{"formula": "Bi2I4O13", "sg": "P212121", "case": "on the r2SCAN structure", "xc": "LC-ωPBE", "calculated direct band gap [eV]": 9.57}
{"formula": "LiFePO4", "sg": "Pnma, no. 62", "xc": "r²SCAN+D4, with HSE06's ε∞", "static dielectric constant": 8}
{"formula": "Ba9SrTi10O30", "sg": "P4, no. 75", "xc": "PBE+D3", "remark": "of the electrons alone, at long wavelengths", "optical index n": 2.46, "n_max − n_min": 0.159}
{"formula": "NdPt2", "sg": "Fd-3m", "xc": "BLYP", "formation energy per atom [eV/atom]": -1.1, "experiment": "formation enthalpy = -293.8 kJ/mol (powder, direct synthesis calorimetry)"}
{"formula": "SbTeI", "sg": "C2/m, no. 12", "xc": "PBE0", "unit-cell parameter a [Å]": 14.693, "b [Å]": 4.270, "c lattice constant [Å]": 9.683, "∠(a, c) [deg]": 130.99, "experiment": "a = 13.698, b = 4.229, c = 9.191 Å (monoclinic, single crystal, single-crystal XRD, on the paper's own axes)"}
{"formula": "Dy4GaSbS9", "sg": "Aea2, no. 41", "xc": "r²SCAN", "unit-cell parameter a [Å]": 13.488, "b [Å]": 13.842, "c lattice constant [Å]": 14.099, "experiment": "a = 13.476, b = 13.81, c = 14.011 Å (293 K, diffraction, on the paper's own axes)"}
{"formula": "Fe4O5", "sg": "Cmcm, no. 63", "xc": "GGA-PBE", "cell volume per atom [Å³/atom]": 10, "experiment": "volume = 9.94 Å³/atom (diffraction)"}
{"formula": "AlB2-type TiB2", "sg": "P6/mmm, no. 191", "xc": "PET-MAD (a learned potential that was trained on r²SCAN), at its own relaxed structure and not DFT's", "cell volume per atom [Å³/atom]": 9, "experiment": "volume = 8.59 Å³/atom (diffraction)"}